Calculated properties

Hf3NbO8 (Amm2) | MACE-MPA-0 (machine-learned potential) (remark: without LO-TO splitting) | ω_max(Γ): 673 cm^-1
rhombohedral perovskite potassium niobium oxide, P = 2 GPa | PW91 (remark: without LO-TO splitting) | ω_max(Γ): 573 cm^-1; vs observed: KNbO3 (R3m) at ambient pressure: highest zone-centre phonon 600 cm⁻¹ (A1(TO) frequency)
rock-salt lanthanum phosphide | RPBE (remark: without LO-TO splitting) | ω_max(Γ): 150 cm^-1
lonsdaleite silicon | PBEsol (remark: without LO-TO splitting) | ω_max(Γ): 503 cm^-1; vs observed: highest zone-centre phonon 516 cm⁻¹ (4-layer polytype, powder, Raman at room temperature)
RuCu2 (Fm-3m) | WC (remark: without LO-TO splitting) | ω_max(Γ): 225 cm^-1
PtIrSi (Pm) | MACE-MPA-0 (machine-learned potential) (remark: without LO-TO splitting) | ω_max(Γ): 410 cm^-1
Mg2ZnO3 (I4/mmm), ε_[100] = -0.8%, uniaxial | SevenNet-0 (machine-learned potential) (remark: without LO-TO splitting) | ω_max(Γ): 548 cm^-1
cubic indium(III) phosphide (F-43m), ε_[110] = -1.5%, uniaxial | optB88-vdW (remark: without LO-TO splitting) | ω_max(Γ): 290 cm^-1; vs observed: unstrained InP (zinc blende, F-43m): highest zone-centre phonon 302 cm⁻¹ (confocal micro-Raman)
rock-salt hafnium mononitride | RPBE (remark: without LO-TO splitting) | ω_max(Γ): 474 cm^-1
CuPt-ordered Ga0.5Al0.5As (R3m) | CHGNet 0.3.0 (machine-learned potential) (remark: without LO-TO splitting) | ω_max(Γ): 227 cm^-1
Cs2PbGeI6 (P4/mmm) | PET-OMat-S (machine-learned potential) (remark: without LO-TO splitting) | ω_max(Γ): 110 cm^-1
SbAl2PAs2 (Cm) | PBEsol (remark: without LO-TO splitting) | ω_max(Γ): 446 cm^-1
CaAl2PbO6 (P4/mmm) | MACE-MPA-0 (machine-learned potential) (remark: without LO-TO splitting) | ω_max(Γ): 604 cm^-1
Ag3In4Bi (Pm) | PET-OMat-S (machine-learned potential) (remark: without LO-TO splitting) | ω_max(Γ): 139 cm^-1
VTa (Cmmm) | PBEsol (remark: without LO-TO splitting) | ω_max(Γ): 220 cm^-1
Sn2AsBr (Amm2) | LDA (remark: without LO-TO splitting) | ω_max(Γ): 184 cm^-1
ordered Cd0.5Zn0.5O (R3m), ε_biax = +0.5% in the (11-20) plane | PBE+D4 (remark: without LO-TO splitting) | ω_max(Γ): 529 cm^-1
Au4NBr (P-43m) | r2SCAN+rVV10 (remark: without LO-TO splitting) | ω_max(Γ): 660 cm^-1
PtFe5 (Cmmm) | EAM (force field) (remark: without LO-TO splitting) | ω_max(Γ): 328 cm^-1
Cd2Sn2GeO8 (C2/m) | MACE-MPA-0 (machine-learned potential) (remark: without LO-TO splitting) | ω_max(Γ): 699 cm^-1
Ge3SSeTe (Cm) | PET-MAD-S 1.6 (machine-learned potential) (remark: without LO-TO splitting) | ω_max(Γ): 245 cm^-1
La2NiZnO6 (R-3), ε_[0001] = +3%, uniaxial | PBEsol (remark: without LO-TO splitting) | ω_max(Γ): 641 cm^-1
Cd2PI (R3m) | PET-OMat-S+D3(BJ) (machine-learned potential) (remark: without LO-TO splitting) | ω_max(Γ): 305 cm^-1
B2NP (R3m), -0.8% biaxial strain in the (11-20) plane | PET-MAD-S 1.6 (machine-learned potential) (remark: without LO-TO splitting) | ω_max(Γ): 1029 cm^-1